When a (110)-oriented surface of Ru-Ir compound RuIr (P4/mmm) (film 5.7 angstroms in thickness) is calculated with DFT (PBEsol), the average DOS within approximately ±0.2 eV of the Fermi level is 1.403 states/eV per atom.
We ran DFT (PBEsol) on Sb substituting for Te in PdPtSTe (Pmm2) (25% Sb) and found that its unit-cell parameter a is 3.685 Å, its unit cell dimension b is 3.737 Å, its unit-cell edge length c is 6.412 Å, its average nearest-neighbor distance at the 4-coordinate dopant site is 2.550 Å and its ΔV/V (per-atom volumes) is 0.007 %.
We ran r2SCAN meta-GGA on a sheet of PbBrI (R3m) (1 layer) (remark: doubtful) and found that its VBM depth below vacuum is 7.09 eV.
We ran DFT (PBEsol) on a (10-10)-oriented surface of sodium lithium indium antimonide (Na₂Li₄InSb) (R-3m) (film 5.6 angstroms in thickness) and found that its average DOS within approximately ±0.2 eV of the Fermi level is 0.367 states/eV per atom.
When a (100)-cut slab of manganese arsenide (Mn₂As) (slab thickness of about 7 Å) is calculated with PW91, the net spin moment is 1.74 μB per atom.
We ran DFT (PBE) on a (110)-oriented surface of rubidium potassium scandium hydride (Rb₂KScH₆) (Fm-3m) (film 9.7 angstroms in thickness) and found that its film thickness (nucleus to nucleus) is 8.709 Å and its smallest interatomic separation is 1.952 Å.
We ran DFT (PBEsol) on a (11-20)-oriented surface of cadmium mercury telluride (CdHgTe₂) (P3m1) (film 4.6 angstroms in thickness) and found that its mean nearest-neighbour distance is 2.728 Å, its film thickness (nucleus to nucleus) is 2.789 Å and its smallest interatomic separation is 2.722 Å.
We ran r2SCAN meta-GGA on a (010)-oriented surface of Fe-Co-Ni compound Fe₆Co₅Ni (Cmmm) (film 17.8 angstroms in thickness) and found that its computed energy band gap is 0.00 eV.
When a (110)-oriented surface of gallium aluminum arsenide (Ga₂AlAs₃) (Cmc2₁) (film 11.8 angstroms in thickness) is calculated with HSE06@PBE, the VBM depth below vacuum is 5.49 eV.
When a freestanding sheet of tungsten sulfide (WS₂) (P6₃/mmc) (2 ML) is calculated with r2SCAN meta-GGA, the computed energy band gap is 1.49 eV. In the lab, WS2 (P63/mmc) shows an optical gap of 1.98 eV (nanostructure, 1 layer, room-temperature photoluminescence).
We ran WC on the (11-20) surface of wurtzite ZnS (P63mc) (3.8 Å film) and found that its computed direct gap E_g,dir is 3.289 eV. When bulk ZnS (2H, P63mc) is measured, the band gap is 3.91 eV (2 K, gap at Gamma).
When a neutral S vacancy in Hg4TeS3 (P-43m) (32-atom cell, from the pure elements) is calculated with PET-MAD-S 1.6 (machine-learned potential), the defect formation energy is 0.99 eV.
We ran PET-OMAD-S (machine-learned potential) on the point defect Vac(Si)⁰ in SnSi₃Ge₄ (P-43m) (pure-element reservoirs, 32-atom supercell) and found that its defect formation energy is 1.72 eV.
We ran RPBE+D3 on chalcopyrite CuGaTe₂(110) (film 8.5 angstroms in thickness) (remark: doubtful: it includes the strain energy of another functional's geometry) and found that its surface energy per unit area is 0.44 J/m².
We ran DFT-LDA on a freestanding sheet of rhombohedral CrCl₃ (layer number N = 1) and found that its largest atomic spin magnetic moment is 2.736 μ_B.
When the point defect Geᵢ⁰ in Si₂GeN₄ (P1) (calculated in a cell of 28 atoms) is calculated with r²SCAN+rVV10, the computed maximum bandgap in the neighbourhood of the Fermi energy is 2.146 eV and the computed E_LUMO − E_HOMO is 1.324 eV.
We ran DFT-LDA on Cs₈Mg₄SbAs₃I₄ (P1) and found that its mean atomic volume is 40.7 Å³/atom.
We ran AM05 on trirutile FeTa₂O₆(100) (film 4.8 angstroms in thickness) (remark: doubtful: it includes the strain energy of another functional's geometry) and found that its surface energy per unit area is 1.09 J/m².
We ran HSE06@PBE on tetragonal CsReO₄(001) (I4₁/amd) (film 11.0 angstroms in thickness) and found that its electron affinity (EA) is 2.67 eV.
We ran HSE06@PBE on a (11-20)-oriented surface of gallium oxide (Ga₂O₃) (R-3) (film 7.6 angstroms in thickness) and found that its VBM depth below vacuum is 9.07 eV.
We ran DFT (PBEsol) on the point defect Br(S) in BaSeS (Cc) (substituted fraction x = 1/8) and found that its computed E_LUMO − E_HOMO is 0.000 eV.
We ran PBE+D3(BJ) on a freestanding sheet of bismuth tantalum sulfide (BiTaS₄) (Cm) (2 ML) and found that its computed energy band gap is 0.00 eV.
We ran DFT (PBEsol) on the point defect P(Al)⁰ in AlPO₄ (I-4) (48-atom supercell at -1% (001) epitaxial strain) and found that its average outward breathing displacement of the defect's nearest neighbours is 0.153 Å and its maximum change in position of a host atom is 0.260 Å.
When potassium strontium chloride (KSrCl₃) (P4/mbm) is calculated with HSE06@PBE, the computed energy band gap is 6.04 eV.